Computed values

At the N12 level, MgLi2SiS4 (I-42m) shows a calculated E_gap of 3.4 eV.
At the HLE16 level, C5H5ClIAs (P21/m) (remark: doubtful) shows a hole effective mass (harmonic mean over directions) of 4.075 m0.
At the r²SCAN+SOC level, Nb2MoAu2 (I4/mmm) shows a density of states N(E) averaged over approximately EF ± 0.2 eV of 0.527 states/eV per atom.
At the DFT (r2SCAN) level, MoIrCo (P21/m) (remark: doubtful: it includes the strain energy of another functional's geometry) shows a heat of formation of -0.1 eV per atom.
According to HSE06+D3(BJ), Hf2Sn3Se10 (P-3m1) (on the lattice of Hf2Sn3S10) has a calculated lowest direct bandgap of 1.299 eV.
According to M06-SX, ordered PbS0.25Se0.75 (Cmmm) (remark: doubtful) has an electron band mass of 0.16 m0.
According to HISS+SOC, BaCaTaNbO6 (F-43m) (+3% uniaxial strain along [001]) has an atomic volume of 13 Å³/atom.
According to WC, ZrCoGa5 (P4/mmm) has a calculated E_gap of 0.0 eV.
According to DFT (r2SCAN), Mn5B2 (C2/c) (+3% uniaxial strain along [010], other dimensions held) has a density of states N(E) averaged over approximately EF ± 0.4 eV of 0.586 states/eV per atom, a spin polarization near the Fermi level of -23.28 %, a maximum local spin moment of 3.242 μB, an energy difference ΔE with respect to the unstrained lattice of 17.75 meV per atom and an applied uniaxial stress (σ > 0 for tension) of 4.506 GPa.
At the DFT (PBEsol) level, MgHg2S3 (P-3m1) (remark: doubtful: the average over energy may be far from the value at the Fermi level itself, and can even change the other way) shows a density of states N(E) averaged over approximately EF ± 0.2 eV of 0.339 states/eV per atom.
At the MACE-MPA-0 (machine-learned potential) level, TiCr2B4 (Immm) shows an atomic volume of 8 Å³/atom.
According to PET-OMat-S (machine-learned potential), W2Mo2CrN5 (P3m1) (+0.75% uniaxial strain along [0001]) has an atomic volume of 10 Å³/atom.
According to EAM (force field), W4Mo3 (R-3m) (+2.4% biaxial strain in the (0001) plane, other dimensions held) has an energy difference ΔE with respect to the unstrained lattice of 36.73 meV per atom and an avg. in-plane stress (+ = tension) of 14.79 GPa.
According to DFT (r2SCAN), CrTi3C2N2 (P3m1) (on the lattice of CrMo3C2N2) has a mean nearest-neighbour (NN) spacing of 2.105 Å and a mean bond length between the Ti site and its 6 nearest neighbours of 2.173 Å.
According to PET-OMat-S (machine-learned potential), VSi2 (I4/mmm) has a Voigt–Reuss–Hill shear modulus of 100.9 GPa, a modulus of elasticity (Hill average) of 252.2 GPa, a single-crystal elastic constant C11 of 225.9 GPa, a single-crystal elastic constant C12 of 184.0 GPa, a single-crystal elastic constant C13 of 96.81 GPa and a single-crystal elastic constant C33 of 304.7 GPa. Experimentally, VSi2 (P6222) has a shear modulus of 147.9 GPa (single crystal, Hill average of measured single-crystal elastic constants) and a Young's modulus of 331 GPa.
According to PET-OMat-S (machine-learned potential), CaCo2Ga2 (I4/mmm) has a heat of formation of -0.3 eV per atom.
According to r²SCAN-L, Re2WS4Te2 (P3m1) has a density of states N(E) averaged over approximately EF ± 0.2 eV of 0.422 states/eV per atom.
According to DFT (r2SCAN), Sr2FeAsO6 (I4/m) (spins alternating (101) planes) (remark: doubtful: it includes the strain energy of another functional's geometry) has an energy difference E − E(FM start) of -56.64 meV per Fe atom.
According to DFT (PBEsol), Zn2AlNSe2 (Cmc21) has a calculated lowest direct bandgap of 1.693 eV.
According to DFT (PBEsol), Li (Fm-3m) has a B0 of 14 GPa. In experiments on Li (bcc, Im-3m), the bulk modulus is 11.6 GPa (298 K).
At the DFT (r2SCAN) level, W5Ge3 (I4/mcm) (-1% biaxial strain in the (001) plane) shows a strain component in the direction normal to (001) of 0.967 %.
According to rSCAN, Ti3Te4 (C2/m) has a density of states N(E) averaged over approximately EF ± 0.2 eV of 0.844 states/eV per atom.
At the DFT (r2SCAN) level, Fe2As2N3Br3 (P1) (remark: doubtful) shows a hole effective mass (harmonic mean over directions) of 0.964 m0.
At the rev-vdW-DF2 level, VSn4S8Se2 (P3m1) shows a net magnetization of 0.1 μ_B/atom.
At the DD-r²SCANH level, CsRbCa2Sb2 (P4mm) (on the lattice of CsRbCa2Bi2) shows a calculated lowest direct bandgap of 2.618 eV.
According to DFT (LDA), MgCeNi2P2 (P-3m1) has a heat of formation of -1.0 eV per atom.
At the MS2 level, NbW8 (I4/mmm) shows a density of states N(E) averaged over approximately EF ± 0.2 eV of 0.396 states/eV per atom.
According to DFT (PBEsol), wurtzite-derived Mg2PN3 (-0.75% uniaxial strain along [001]) has a median photon energy of the optical transitions of 8.826 eV, an energy difference ΔE with respect to the unstrained lattice of 0.303 meV per atom and an applied uniaxial stress (σ > 0 for tension) of -1.085 GPa.
According to rev-vdW-DF2, SiI3 (R-3) has a hole effective mass (harmonic mean over directions) of 1.256 m0, a Voigt–Reuss–Hill shear modulus of 5.65 GPa, a modulus of elasticity (Hill average) of 13.88 GPa, a single-crystal elastic constant C11 of 19.29 GPa and a single-crystal elastic constant C12 of 4.93 GPa.
At the DFT (PBEsol) level, Ba2AgAuIn (Pmmn) shows a density of states N(E) averaged over approximately EF ± 0.4 eV of 0.606 states/eV per atom and an energy relative to the Pmmm ordering of -4.236 meV per atom.
According to r²SCAN+D3(BJ), C2H2N6O4 (P21/c) (at 4 GPa) has a first-shell C bond distance (max.) of 1.431 Å and a ΔV/V0 of -14.11 %.
According to hybrid DFT (HSE06), Ag8Ni (I4/mmm) has a B0 of 96 GPa.